[PET-OMat-S (machine-learned potential)] trigonal VZr2N3 (#164): elastic constant C44 = 161.5 GPa, Poisson's ratio (Hill average) = 0.274, longitudinal speed of sound in a polycrystal = 7.644 km/s, transverse speed of sound in a polycrystal = 4.263 km/s, elastic Debye temperature = 634.0 K
[DFT-PBEsol] B2 CuY: elastic constant C44 = 40.93 GPa, Poisson's ratio (Hill average) = 0.294, longitudinal speed of sound in a polycrystal = 4.557 km/s, transverse speed of sound in a polycrystal = 2.462 km/s, elastic Debye temperature = 301.6 K [lab value: C44 32.3 GPa (300 K, experiment quoted from Morris et al. 2004), Poisson's ratio 0.3 (from measured elastic constants); CuY (Pnma): Debye temperature 260 K (calorimetric, calorimetry 2-80 K)]
[DFT-PBEsol] tetragonal AlCu (#129): elastic constant C44 = 85.80 GPa
[SevenNet-0 (machine-learned potential)] TaIrNiAl (P4mm) (remark: doubtful: it relaxed to a cell whose proportions differ from the given one's by over 8%): elastic constant C44 = 67.84 GPa, Poisson's ratio (Hill average) = 0.378, longitudinal speed of sound in a polycrystal = 4.123 km/s, transverse speed of sound in a polycrystal = 1.829 km/s, elastic Debye temperature = 254.4 K